We ran PET-OMAD-S (machine-learned potential) on ordered CdS0.75Se0.25 (C2/m, monoclinic) (biaxially strained by -1.5% in the (001) plane) and found that its energy relative to the unstrained cell is 3.940 meV/atom and its mean in-plane stress, positive in tension is -2.106 GPa.
When ordered CdSe0.5Te0.5 (R3m, rhombohedral) is calculated with PBE+D3(BJ), the computed band gap is 0.21 eV.
We ran PBEsol on Sr2TaSnO6 (P4/mmm, tetragonal) (at 5 gigapascals) and found that its volume is 13.2 Å³/atom.
When Mg2SiO4 (Pbam, orthorhombic) (at 7.5 gigapascals) is calculated with MACE-MPA-0 (machine-learned potential), the volume is 8.7 Å³/atom. As measured, Mg2SiO4 (Pnma) at ambient pressure has a volume of 10.37 Å³/atom (295 K, diffraction).
When ordered Ta0.75Nb0.25Co2 (P3m1, trigonal) is calculated with PBEsol, the volume is 12.2 Å³/atom.
When In4S5Se (C2) (+2.4% biaxial strain in the (010) plane) is calculated with r2SCAN+D4, the computed band gap is 0.45 eV.
When CaMgTa2N4 (I-4m2, tetragonal) is calculated with PET-OMat-S (machine-learned potential), the lowest optical phonon at the zone centre (negative if imaginary) is 90.23 cm⁻¹.
When In3P2As (Imm2, orthorhombic) is calculated with r2SCAN, the electron effective mass is 0.05 m_e.